| Crystal | Symmetry | Case | Theory | Result | measured |
|---|---|---|---|---|---|
| PbCsSb | Imm2, orthorhombic | temperature: 600, doping: 20 | a constant relaxation time in r2SCAN with spin-orbit coupling | Seebeck coefficient with 10²⁰ electrons per cm³ at 600 K from the bands alone -309 μV/K; Seebeck coefficient with 10²⁰ holes per cm³ at 600 K from the bands alone 250 μV/K | - |
| SbTeI | F-43m | - | r2SCAN+rVV10 | mean electron effective mass 0.40 m_e | - |
| AuF | P63/mmc | - | DFT (r2SCAN) | density 12.91 g/cm³; states at Fermi level 0.52 per eV per atom | - |
| NiRaO3 | P63/mmc, hexagonal | temperature: 300 | r2SCAN+U | share of the heat-carrying phonons' scattering that is by four-phonon collisions at 300 K by the Boltzmann equation in r2SCAN+U 13 %; free path beyond which half of the heat is carried at 300 K by the Boltzmann equation in r2SCAN+U 39.2 nm | - |
| WBi2O6 | Fmm2, orthorhombic | - | hybrid DFT (HSE06) | volume 14.2 Å³/atom | WBi2O6 (Pca21): volume = 13.55 Å³/atom (diffraction) |
| Ca2TlSbSe4 | Cmmm, orthorhombic | - | rev-vdW-DF2 | net magnetic moment 0.00 μB/atom | - |
| ScCdKTe3 | Cmcm, orthorhombic | - | DFT (PBEsol) | volume 31.4 Å³/atom | - |
| ScKF4 | Cmcm, orthorhombic | - | DFT (PBEsol) | volume 16.8 Å³/atom | ScKF4 (C2/m): volume = 16.71 Å³/atom (293 K, diffraction) |
| TbAlGeTe | P3m1 | - | DFT (PBEsol) | density 6.19 g/cm³; states at Fermi level 0.03 per eV per atom | - |
| KNaB2O4 | R32 | - | DFT (r2SCAN) | density 2.42 g/cm³; energy above competing phases 33 meV/atom; cohesive energy 5.61 eV/atom | - |
| SrSiP2 | I-42d, tetragonal | - | DFT (r2SCAN) | net magnetic moment 0.00 μB/atom | - |
| Al2Ga4O9 | P-3c1, trigonal | - | DFT (r2SCAN) | net magnetic moment 0.00 μB/atom | - |